First-principles data

With MACE-MPA-0 (machine-learned potential), we obtain for O6 Te1 W1 (P-3, no. 147) a polycrystalline shear wave velocity of 3.658 km s⁻¹ and a ΘD (elastic) of 507.4 K.
With EAM (force field), we obtain for TiCo4Al3 intermetallic (I4/mmm, no. 139) (pressure: 9 GPa) a cell volume per atom of 12.7 Å³ per atom.
Calculations on ordered Rb1.5Na0.5AuSb (Pm, no. 6) with DFT (PBEsol) yield a volumetric mass density of 5.643 g/cm3, a mean nearest-neighbour distance of 3.082 Å, a lattice parameter a of 6.334 Å, a unit cell dimension b of 6.461 Å, a c lattice constant of 6.899 Å and a β (conventional cell) of 107.1 deg.
With DFT (r2SCAN), we obtain for ordered Mg0.25Hg0.25Zn0.5Te0.25Se0.75 (P1, no. 1) an energy per atom referenced to the Cm-ordered phase with 67% unlike pairs of -6.589 meV/atom.
Calculations on La4GeZrO10 (Amm2) with DFT (PBEsol) yield an onset of the high-absorption region (α ≥ 10/μm) of 4.306 eV, a reflectivity at 589 nm of 13.65 %, an index of refraction n for 589 nm light of 2.172, an absorption index k at 589 nm of 0.000, an index of refraction n for 193 nm light of 2.254 and an absorption index k at 193 nm of 1.168.
With EV93, we obtain for Zn3InFeO6 (zinc indium iron oxide) (R3m, no. 160) a magnetic moment of 0.25 μB/atom.
Calculations on Cr1 Sb2 Se6 (R3, no. 146) with DFT (LDA) (remark: doubtful: it includes the strain energy of another functional's geometry) yield a ΔHf of -0.11 eV atom⁻¹.
Calculations on Mg2PbSnSe4 (magnesium lead tin selenide) (P2/m, no. 10) with hybrid DFT (HSE06) yield a computed electronic band gap of 0.95 eV.
Calculations on MoRu4Ge3 (molybdenum ruthenium germanide) (I4/mmm, no. 139) with DFT (r2SCAN) yield a volumetric mass density of 10.61 g/cm3, a mean nearest-neighbour distance of 2.616 Å, a lattice parameter a of 4.274 Å, a c lattice constant of 12.31 Å and an average distance from the Mo site to its 8 nearest neighbors of 2.657 Å.
With MN12-SX, we obtain for Ca2Al2Te5 (calcium aluminum telluride) (P-3m1, no. 164) an average electron effective mass of 0.20 m₀.
Measurements on C1 S14 (R-3m) at ambient pressure find a volume of 25.30 Å³/atom (diffraction). With rVV10, we obtain for C1 S14 (R-3m, no. 166) (pressure: 1.5 GPa) a cell volume per atom of 23.4 Å³ per atom.
When unstrained CsYHgSe3 (Cmcm) is measured, the volume is 30.65 Å³/atom (153 K, diffraction). Calculations on CsYHgSe3 (cesium yttrium mercury selenide) (Cmcm, no. 63) (+0.75% axial strain in the [010] direction) with DFT (PBEsol) yield a cell volume per atom of 30.7 Å³ per atom.
With EAM (force field), we obtain for NiPt3 intermetallic (P4/mmm, no. 123) (remark: not the ground state) a cell volume per atom of 13.9 Å³ per atom.
In the lab, CrS (C2/c) shows an ordered moment of 3.4 μB (for Cr, 77 K). With DFT (PBEsol), we obtain for chromium monosulfide (CrS) (P6_3/mmc, no. 194) (remark: not the ground state) a density of states within about 0.2 eV of the Fermi energy of 0.740 states/eV per atom, a spin polarization near the Fermi level of -0.04 % and a maximum local spin moment of 2.213 μB.
With SCAN, we obtain for Ba2SrTi3O9 (Pm) (remark: doubtful: it includes the strain energy of another functional's geometry) a ΔHf of -3.50 eV atom⁻¹.
Calculations on La9Fe2Sn3 intermetallic (P-3m1, no. 164) with DFT (r2SCAN) yield a cell volume per atom of 30.3 Å³ per atom.
In experiments on BaSi2 (orthorhombic, Pnma), the highest zone-centre phonon is 486 cm⁻¹ (film, Raman microscopy). With DFT (r2SCAN), we obtain for cubic barium disilicide (biaxial ε∥ = +0.75%, (001) plane) (remark: without LO-TO splitting) a maximum zone-center phonon frequency (no LO-TO splitting) of 348 cm⁻¹.
Calculations on Pd2NiSi4 (palladium nickel silicide) (C2/m, no. 12) with MACE-MPA-0 (machine-learned potential) yield a wavenumber of the lowest-lying optical phonon at the Brillouin zone centre (negative if imaginary) of 65.88 cm⁻¹.
With PET-OMAD-S (machine-learned potential), we obtain for Pb4SnSe3Te2 (I4mm) (-1% biaxial strain in the (001) plane) an E_strain of 2.467 meV/atom and a mean in-plane stress σ∥ (positive = tensile) of -1.347 GPa.
Calculations on WMo2O8 (tungsten molybdenum oxide) (C2/m, no. 12) with DFT (PBEsol) yield a density of states within about 0.4 eV of the Fermi energy of 0.273 states/eV per atom.
Calculations on O1 S2 Sc1 Y1 (P4/nmm, no. 129) with MS0 yield a harmonic mean of the directional hole effective masses of 0.958 m₀.
Calculations on GaN4 (C2/m) with PET-OMat-S (machine-learned potential) yield a cell volume per atom of 9.8 Å³ per atom.
With AK13, we obtain for RbK4CuAs2 (R-3m) (remark: doubtful) a harmonic mean of the directional hole effective masses of 2.574 m₀.
With DFT (r2SCAN), we obtain for AgPt7 intermetallic (R-3m, no. 166) (pressure: 7.5 GPa) a computed electronic band gap of 0.00 eV.